Calculated properties

With HSE06, we obtain for KTaO<sub>3</sub> (Pm-3m, cubic) (+2.4% shear deformation between [110] and [001]) a calculated minimum direct band gap of 4.078 eV. When unstrained KTaO3 (Pm-3m) is measured, the smallest direct gap is 4.35 eV (single crystal, spectroscopic ellipsometry).

Calculations on β-As2Te3 (R-3m) (-3% uniaxial strain along [0001]) with HSE06+D3(BJ) (remark: doubtful: the gap is so narrow that the bands may be crossed or inverted) yield a calculated minimum direct band gap of 0.124 eV. In experiments on unstrained As2Te3 (C2/m), the band gap is 0.43 eV.

With HSE06, we obtain for In<sub>2</sub>Ga<sub>3</sub>P<sub>3</sub>S<sub>3</sub> (Pmm2, orthorhombic) a calculated minimum direct band gap of 2.158 eV and a hole conductivity effective mass (directional harmonic mean) of 0.878 m₀.

Calculations on Sr2ScTaO6 (P4/mmm) with vdW-DF-cx yield a calculated minimum direct band gap of 2.967 eV.

Calculations on ScGaSb2S6 (Pm) with v2-sregTM yield a calculated minimum direct band gap of 1.076 eV.

With HISS, we obtain for Ag<sub>4</sub>Pb<sub>2</sub>S<sub>2</sub>Te<sub>3</sub>Se (P1, triclinic) (remark: doubtful) a calculated minimum direct band gap of 0.388 eV.

With optB88-vdW, we obtain for Lu2S2BrI (Pmm2) a calculated minimum direct band gap of 2.337 eV.

With HSE06, we obtain for B<sub>7</sub>N<sub>5</sub>P<sub>2</sub> (I-4m2, tetragonal) a calculated minimum direct band gap of 2.046 eV.

With AM05, we obtain for AlNbO4 (P21/c) a calculated minimum direct band gap of 1.712 eV.

Calculations on Y<sub>2</sub>O<sub>2</sub>Te (I4/mmm, tetragonal) ((110) biaxial strain, ε = +1.6%) with HSE06 yield a calculated minimum direct band gap of 2.997 eV.

Calculations on CsSrH<sub>2</sub>F (P4/mmm, tetragonal) (at the lattice parameters of CsCaH<sub>2</sub>F) with HSE06 yield a calculated minimum direct band gap of 3.494 eV.

Calculations on K<sub>2</sub>YO<sub>6</sub>Br (Fm-3m, cubic) with DD-r²SCANH+SOC yield a calculated minimum direct band gap of 3.851 eV.